First-principles data

Experiment gives unstrained C4H6AuF6N2P (Pa-3) a volume of 11.80 Å³/atom (90 K, diffraction). Within rVV10, C4H6AuF6N2P in Pa-3 (uniaxially strained by -2% along [110]) is found to have a volume per atom of 11.4 Å^3/atom.
Sc3Mn2Ag in P4/mmm was studied in r2SCAN meta-GGA (remark: doubtful: it relaxed to a cell whose proportions differ from the given one's by over 8%), where its volume per atom equals 19.5 Å^3/atom.
In2SnS in I-42d (under biaxial strain of +3% in the (001) plane) was studied in DFT (PBEsol), where its volume per atom equals 31.2 Å^3/atom.
Within PET-OMat-S (machine-learned potential), CoCu4Al7 in Cmm2 (at 16 GPa) is found to have a volume per atom of 12.7 Å^3/atom.
Within N12, Hg2Zn3S2Te3 in R3m (uniaxially strained by -1.5% along [1-100]) is found to have a volume per atom of 27.1 Å^3/atom.
Within r²SCAN+D3(BJ), CuC4P3 in Ima2 is found to have a volume per atom of 17.7 Å^3/atom.
Pd7Cd in Fm-3m was studied in PET-MAD-S 1.6 (machine-learned potential), where its volume per atom equals 15.3 Å^3/atom.
RhCo7 in P-6m2 (under biaxial strain of +2.4% in the (11-20) plane) was studied in PET-OMat-S (machine-learned potential), where its volume per atom equals 11.7 Å^3/atom.
Within DFT (PBEsol), Nb4V2Mo3 in P-3m1 (+2% biaxial strain in the (0001) plane) is found to have a volume per atom of 16.0 Å^3/atom.
CrRu3 in Pm-3m (uniaxially strained by +1.6% along [001]) was studied in BEEF-vdW, where its volume per atom equals 13.5 Å^3/atom.
Pb2Be2S3Se in R3m was studied in DFT (PBEsol), where its volume per atom equals 23.4 Å^3/atom.
Mo2Co5Rh in Amm2 was studied in PET-OMat-S (machine-learned potential), where its volume per atom equals 12.0 Å^3/atom.